First-principles data

HSE run on ZrSnS2Se2 (Pm), +1.2% biaxial strain in the (100) plane (remark: doubtful: so small a gap may close between the k-points) finished: calculated electronic band gap = 0.1 eV
GW (G₀W₀@PBEsol) run on NaNbS2 (P63/mmc) finished: calculated electronic band gap = 1.0 eV
HSE06@PBE run on monoclinic Ge1 In2 Na2 S6 (Cc), uniaxial strain ε = +0.8% along [001] finished: calculated electronic band gap = 3.4 eV; vs lab value: unstrained Ge1 In2 Na2 S6 (Cc): band gap 3.17 eV (powder, 298 K, UV-vis diffuse reflectance)
PBE0@PBE run on InGa3Se4 (P3m1) finished: calculated electronic band gap = 1.9 eV
optB88-vdW run on FeSi-type osmium monosilicide (P213) finished: calculated electronic band gap = 0.5 eV; vs lab value: band gap 0.34 eV (cubic)
vdW-DF2 run on rhombohedral zinc germanium dinitride (R-3m) (remark: doubtful: the gap is so narrow that the bands may be crossed or inverted) finished: calculated electronic band gap = 0.1 eV; vs lab value: ZnGeN2 (Pna21): band gap 3.2 eV
GGA-PBE run on orthorhombic ordered Mg0.75Zn0.25O (Cmmm), uniaxial strain ε = +1% along [100] finished: calculated electronic band gap = 3.1 eV
DFT-LDA run on orthorhombic Co1 Ir1 Ru1 Ta1 (Pmmm), uniaxial strain ε = +3.6% along [010] finished: calculated electronic band gap = 0.0 eV
rSCAN run on orthorhombic Au1 Ga1 S1 Se1 (I212121) finished: calculated electronic band gap = 0.0 eV
B3LYP run on LiF (Fm-3m) finished: calculated electronic band gap = 12.1 eV; vs lab value: band gap 13.6 eV (direct)
DFT-LDA run on ordered SnS0.5Se1.5, freestanding sheet finished: calculated electronic band gap = 0.7 eV
PBE+D3(BJ) run on 1T-SnSSe finished: calculated electronic band gap = 0.7 eV; vs lab value: SnSSe (alloy, P-3m1): band gap 1.59 eV (nanostructure, diffuse reflectance)
r²SCAN run on cubic Cu1 Ni2 Sn1 (F-43m), P = 6 GPa finished: calculated electronic band gap = 0.0 eV
HSE run on tetragonal K2 O7 Zn6 (P42/mnm) (remark: doubtful: the cells may differ in a second way, such as a distortion that only some of them made, so their differences needn't come from the stated change) finished: calculated electronic band gap = 2.5 eV
WC run on HfZr2TiO8 (I-4), +3% biaxial strain in the (001) plane finished: calculated electronic band gap = 3.2 eV
GW (G₀W₀@PBE) run on anatase-type ZrO2 (I41/amd) finished: calculated electronic band gap = 5.6 eV; vs lab value: ZrO2 (phase not stated): band gap 5.8 eV (gate oxide)
GLLB-SC run on monoclinic Al3 Ga2 N7 Sc2 (Cm), biaxially strained by -1.2% in the (001) plane finished: calculated electronic band gap = 4.1 eV
HSE run on tetragonal Hf1 O6 Ru1 Sr2 (P4/mmm) finished: calculated electronic band gap = 0.0 eV
HSE06@PBE run on trigonal ordered W0.5Mo0.5S2 (P-3m1) finished: calculated electronic band gap = 1.4 eV; vs lab value: W0.5Mo0.5S2 (alloy, P63/mmc): band gap 1.4 eV (photoluminescence at ambient conditions)
GLLB-SC run on zinc-blende cadmium(II) sulfide (F-43m), biaxially strained by -1% in the (110) plane finished: calculated electronic band gap = 2.3 eV; vs lab value: unstrained CdS (sphalerite, F-43m): band gap 2.42 eV (298 K)
rVV10 run on rhombohedral Br1 Lu1 P1 Sn1 (R3m), uniaxial strain ε = -1.5% along [0001] finished: calculated electronic band gap = 0.0 eV
AM05 run on tetragonal In1 N3 Sc2 (I4/mmm) finished: calculated electronic band gap = 0.5 eV
AM05 run on VN (Fm-3m), on the lattice of NbN finished: calculated electronic band gap = 0.0 eV; vs lab value: unstrained VN (NaCl type, Fm-3m): band gap 0 eV (a metal, no gap)
HSE run on monoclinic Nb1 S4 Sn1 (P2/m), same cell size and shape as VSnS4 finished: calculated electronic band gap = 0.0 eV
HSE06@PBE run on rhombohedral ordered Ga1.5Al0.5O3 (R3) finished: calculated electronic band gap = 5.1 eV; vs lab value: Ga1.5Al0.5O3 (alloy, monoclinic beta, C2/m): band gap 5.15 eV (film, XPS energy loss onset)
HSE run on orthorhombic Mg1 O5 Si1 Sn1 (Amm2) finished: calculated electronic band gap = 4.2 eV
HSE06@PBE run on tetragonal ordered Hf0.5Zr0.5O2 (P-4m2), P = 6 GPa finished: calculated electronic band gap = 6.3 eV
HSE06@PBE run on wurtzite gallium(III) nitride (P63mc) finished: calculated electronic band gap = 2.9 eV; vs lab value: band gap 3.3 eV (0 K, direct)
DFT-LDA run on trigonal Hg1 Se5 Te1 Zn5 (P3m1), same cell size and shape as Cd5HgSe5Te finished: calculated electronic band gap = 0.0 eV
PBE0 run on tetragonal C4 Si3 Ti1 (P-4m2) finished: calculated electronic band gap = 2.6 eV
HSEsol run on HfTiSe4 (P21/m) (remark: doubtful: the step to a band edge, which was taken from another method's bands, may not hold here) finished: calculated electronic band gap = 0.8 eV
HSE06@PBE run on trigonal Ge1 Se3 Zn2 (P3m1), same cell size and shape as Zn2GeS3 finished: calculated electronic band gap = 0.9 eV